{"compound": "scandium silver sulfide ScAgS2", "space_group": "#113", "method": "HSE12s", "calculated E_gap [eV]": 1.8}
{"compound": "Ga5InSb4As2", "space_group": "#1", "method": "HSE06", "calculated direct band gap [eV]": 0.417, "hole effective mass m_h* harmonically averaged over directions [mₑ]": 0.072}
{"compound": "YBO2S", "space_group": "#36", "method": "r2SCAN+D3(BJ)", "formation energy from the elements [eV atom⁻¹]": -2.8}
{"compound": "MgPb4TeSe4", "space_group": "#87", "method": "GFN1-xTB (tight binding)", "remark": "without LO-TO splitting", "ω_max(Γ) [cm^-1]": 188}
{"compound": "Ba-Ni compound BaNi", "space_group": "#194", "system": "on the lattice of BaPt", "method": "r2SCAN", "mean nearest-neighbour distance [angstrom]": 2.985, "average Ni-site bond length (2 nearest neighbors) [angstrom]": 2.743}
{"compound": "lanthanum yttrium selenide LaYSe3", "space_group": "#43", "method": "HSE06", "average distance d_avg from Y to the 6 nearest atoms [angstrom]": 2.900}
{"compound": "I3F", "space_group": "Cmc21", "method": "r2SCAN+D4", "formation energy from the elements [eV atom⁻¹]": -0.7}
{"compound": "TiNi5", "space_group": "Cmmm", "system": "-3% uniaxial strain along [001], other dimensions held", "method": "MEAM (force field)", "ΔE vs. the undeformed cell [meV atom⁻¹]": 8.999, "σ (uniaxial, tension positive) [GPa]": -8.473}
{"compound": "Cd2HgS2Te", "space_group": "P3m1", "method": "Stillinger-Weber (force field)", "bulk elastic modulus [GPa]": 54}
{"compound": "MnW2Se4Te2", "space_group": "#156", "method": "r2SCAN", "remark": "not the ground state; doubtful: it includes the strain energy of another functional's geometry", "formation energy from the elements [eV atom⁻¹]": -0.4}
{"compound": "ordered Sn0.375Si0.125Ge0.5", "space_group": "#6", "method": "MS-B86bl", "remark": "doubtful: it includes the strain energy of another functional's geometry", "energy relative to the composition-weighted average of SnGe and SiGe in their Pmna forms [meV atom⁻¹]": 36.55}
{"compound": "cesium tantalum sulfide Cs3TaS4", "space_group": "#217", "method": "LDA", "mean atomic volume [A^3/atom]": 34, "lab value": "Cs3TaS4 (Pnma): volume 35.46 Å³/atom (153 K, diffraction)"}